ZnCN2 (space group I-42d), -0.5% uniaxial strain along [110] by HSE06 => atomic volume 13.4 Å³/atom; vs observed: unstrained ZnCN2 (I-42d): volume 13.16 Å³/atom (293 K, diffraction)